rock-salt TiN [Fm-3m]
functional: DFT-PBE
lattice constant a: 4.247 angstrom
ρ: 5.364 g cm⁻³
average nearest-neighbor distance: 2.124 angstrom
d_min(Ti–first shell): 2.124 angstrom
largest Ti–ligand distance in the first coordination shell: 2.124 angstrom
measured: a = 4.242 Å (fcc rocksalt, ceramic, X-ray diffraction), density = 5.4 g/cm³ (face-centred cubic, 298 K)

orthorhombic Hf₂ZrTaSi₄ [Pmmm, No. 47], at 12 GPa
functional: DFT-PBE
atomic volume: 16 Å³ per atom